Computed values

InAl2PAs2 in C2/m | r²SCAN | volume per atom: 19.0 Å^3/atom
monoclinic Ti2Hf2Se7Te in Pm, #6 | r²SCAN+D3(BJ) | volume per atom: 24.3 Å^3/atom
geikielite (magnesium titanium trioxide) in R-3, #148 | PET-MAD-S 1.6+D3(BJ) (machine-learned potential) | volume per atom: 10.1 Å^3/atom; vs observed: volume 10.25 Å³/atom (diffraction)
tetragonal Ag2Y8Cd5Mg in I4/mmm, #139 | r²SCAN | volume per atom: 25.6 Å^3/atom
monoclinic Ga3RhIr2Fe3Ti2Hf in Cm, #8 | MACE-MPA-0 (machine-learned potential) | volume per atom: 14.0 Å^3/atom
Co4Ni in Immm | PET-OMat-S (machine-learned potential) | volume per atom: 10.8 Å^3/atom
cubic NiBe6O8 in Fm-3m, #225 | SCAN | volume per atom: 6.6 Å^3/atom
monoclinic MoNbTi4Si2 in Pm, #6 | PBEsol | volume per atom: 15.0 Å^3/atom
CoAu2Ga2 in P3m1 | PBEsol | volume per atom: 16.2 Å^3/atom
α-hafnium diantimonide | MACE-MPA-0 (machine-learned potential) | volume per atom: 24.0 Å^3/atom; vs observed: volume 24.00 Å³/atom (diffraction)
monoclinic AlGa2Mn3 in P2/m, #10 | PBEsol | volume per atom: 12.7 Å^3/atom
monoclinic CuCa2F8 in C2/m, #12 | PBEsol | volume per atom: 12.8 Å^3/atom
trigonal Ag7AuCu in P312, #149 | r²SCAN | volume per atom: 16.7 Å^3/atom
tetragonal SnPdAu2 in I-4m2, #119 | r²SCAN+SOC | volume per atom: 17.7 Å^3/atom
orthorhombic AlZr4Hf in Amm2, #38 | rMS-RPBEl | volume per atom: 21.9 Å^3/atom
rhombohedral Ru2FeB3 in R32, #155 | SCAN+rVV10 | volume per atom: 9.3 Å^3/atom